SnZrS2Se2, sheet / MACE-MPA-0 (machine-learned potential) / ΔHf: -0.83 eV/atom
platinum / DFT (LDA) / elastic modulus C44: 87.40 GPa; vs experiment: C44 76.5 GPa (single crystal, 300 K)
BaSrTi2O6 (I4mm) / DFT (LDA) (remark: doubtful) / conduction-band effective mass: 0.53 m0
MnVAlSn2 (Cmce) / DFT-PBE / largest local magnetic moment (spin contribution): 2.620 Bohr magnetons
scandium aluminate (R-3c), at 10 GPa / rigid-ion Morse (force field) / cell volume per atom: 9.4 Å^3/atom; vs experiment: ScAlO3 (Pnma) at ambient pressure: volume 9.30 Å³/atom (293 K, diffraction)
GeSiO4 (Cmmm), at 3 GPa / DFT-PBEsol / lattice constant a: 6.036 angstrom / b lattice parameter: 6.100 angstrom / c-axis lattice parameter: 2.779 angstrom / mass per unit volume: 5.346 g/cm^3 / avg. NN distance rNN: 1.802 angstrom / shortest Si–X distance (X in the first shell): 1.790 angstrom
TaMoCo6 (P4/mmm) / DFT-PBE / mass per unit volume: 11.08 g/cm^3 / avg. NN distance rNN: 2.531 angstrom / lattice constant a: 3.615 angstrom / c-axis lattice parameter: 7.234 angstrom / average Mo-site bond length (12 nearest neighbors): 2.533 angstrom
Ga2B4N5As (Cm) / r2SCAN+rVV10 / ΔHf: -0.66 eV/atom
AgFeMn2O6 (R3) / DFT-PBEsol / largest local magnetic moment (spin contribution): 3.389 Bohr magnetons
IrCuAl (F-43m) / PET-OMat-S (machine-learned potential) / ΔHf: 0.00 eV/atom
LiInOTe (Pmm2), -2.25% biaxial strain in the (001) plane, other dimensions held / DFT-PBE / avg. NN distance rNN: 2.285 angstrom
Ge3Si5 (Cmm2), -1.6% uniaxial strain along [010] / DFT-PBEsol (remark: without LO-TO splitting) / top zone-centre optical mode: 484 1/cm
K2Ge2Se5 (P21/m), +4.5% shear strain between [001] and [010] / PBE0 / calculated minimum direct energy gap: 3.559 eV
HoAs (Fm-3m), +1.5% biaxial strain in the (110) plane / revTPSS (remark: not the ground state) / average band velocity magnitude at EF: 1.354 10⁵ m/s / largest local magnetic moment (spin contribution): 3.739 Bohr magnetons
YGaAl2N4 (P-42m) / DFT-PBEsol / ΔHf: -1.13 eV/atom
SnTiSe4, 2D sheet / DFT-PBEsol / avg. NN distance rNN: 2.583 angstrom / geometric thickness (center to center of the outermost atoms): 3.150 angstrom / lattice constant a: 3.582 angstrom / b lattice parameter: 6.531 angstrom / average Ti-site bond length (6 nearest neighbors): 2.562 angstrom
wurtzite indium arsenide / DFT-PBE / incompressibility: 48 GPa; vs experiment: InAs (F-43m): bulk modulus 57.94 GPa
Cs2Cd3N2Se (P6/mmm) / DFT-PBE (remark: doubtful) / lattice constant a: 7.000 angstrom
rock-salt BaTe (Fm-3m) / DFT-PBEsol / relative permittivity εr (electronic contribution, averaged over directions): 6.311 / long-wavelength index of refraction (isotropic average): 2.512 / ne − no: 0.000; vs experiment: electronic permittivity 5.3 (rock-salt), refractive index 2.44 (cubic, at 589 nm, 298 K)
MgZn5O6 (P3m1) / DFT-PBEsol / ΔHf: -1.76 eV/atom
MgZn2O3 (Cmc21) / HSE06@PBE / calculated band gap: 3.21 eV; vs experiment: MgZn2O3 (alloy, P63mc): band gap 3.99 eV (film, optical transmission)
InBPSb (Pmm2) / SevenNet-l3i5 (machine-learned potential) / lowest q = 0 optical phonon frequency ν_opt (minus sign if imaginary): 69.39 1/cm
GaY3N4 (P-43m) / GW (G0W0@PBE) / calculated minimum direct energy gap: 1.114 eV
SiSn (Imm2) / DFT-PBEsol / mass per unit volume: 4.549 g/cm^3 / avg. NN distance rNN: 2.538 angstrom / lattice constant a: 4.199 angstrom / b lattice parameter: 4.250 angstrom / c-axis lattice parameter: 18.02 angstrom / average Sn-site bond length (4 nearest neighbors): 2.650 angstrom